DFT results

Compound & Space group & Method & Average volume per atom [A^3/atom] & measured \\
\hline
FePdF5 & C2/m & r2SCAN+U & 15 & - \\
orthorhombic CrZnF$_{7}$ & Imma, no. 74 & r2SCAN+U & 14 & - \\
orthorhombic CuSr$_{2}$O$_{3}$ & Immm, no. 71 & r2SCAN+rVV10 & 14 & volume = 14.54 Å³/atom (diffraction) \\
monoclinic BiTlCs$_{2}$Cl$_{6}$ & P2$_{1}$/c, no. 14 & r2SCAN+rVV10 & 33 & - \\
hexagonal FeNaAs & P$\bar{6}$2m, no. 189 & DFT-r2SCAN & 18 & - \\
monoclinic CmTaO$_{4}$ & C2/c, no. 15 & DFT-r2SCAN & 13 & - \\
(PCl4)(ICl2) & P-421m & r2SCAN+rVV10 & 30 & - \\
tetragonal Fe$_{4}$Mn$_{6}$Hf$_{5}$ & I4$_{1}$/a, no. 88 & DFT-r2SCAN & 15 & - \\
monoclinic Mo$_{2}$V$_{3}$O$_{6}$ & C2/m, no. 12 & r2SCAN+U & 11 & - \\
monoclinic NaB$_{2}$F$_{7}$ & Pc, no. 7 & DFT-r2SCAN & 14 & - \\
rhombohedral RuAgF$_{6}$ & R$\bar{3}$, no. 148 & DFT-r2SCAN & 13 & - \\
tetragonal Pd$_{2}$EuSi$_{2}$ & I4/mmm, no. 139 & DFT-r2SCAN & 18 & - \\
trigonal ScAgP$_{2}$S$_{6}$ & P$\bar{3}$1c, no. 163 & DFT-PBE & 25 & volume = 21.28 Å³/atom (diffraction) \\
monoclinic RbSb$_{2}$ & C2/m, no. 12 & r2SCAN+rVV10 & 40 & - \\
LiMo2O4 & P-1 & DFT-r2SCAN & 11 & - \\
monoclinic NbCu$_{4}$S$_{4}$Cl & C2, no. 5 & r2SCAN+rVV10 & 20 & - \\
rhombohedral Hg$_{4}$KAs$_{3}$ & R$\bar{3}$m, no. 166 & DFT-r2SCAN & 28 & - \\
trigonal BiKO$_{2}$ & P3$_{1}$21, no. 152 & DFT-r2SCAN & 18 & BiKO2 (C2/c): volume = 18.92 Å³/atom (diffraction) \\
monoclinic InAg$_{2}$KSb$_{2}$ & P2$_{1}$/m, no. 11 & DFT-PBE & 30 & - \\
monoclinic Ag$_{2}$K$_{2}$F$_{9}$ & C2/m, no. 12 & DFT-r2SCAN & 17 & - \\
cubic TaCsF$_{6}$ & Fm$\bar{3}$m, no. 225 & DFT-r2SCAN & 30 & - \\
monoclinic La$_{2}$BaSe$_{4}$ & C2/m, no. 12 & HSEsol & 36 & - \\
monoclinic Fe$_{2}$O$_{3}$ & C2/m, no. 12 & DFT-r2SCAN & 11 & Fe2O3 (R-3c): volume = 10.09 Å³/atom (diffraction) \\
orthorhombic InI$_{3}$ & Pmmn, no. 59 & r2SCAN+rVV10 & 43 & - \\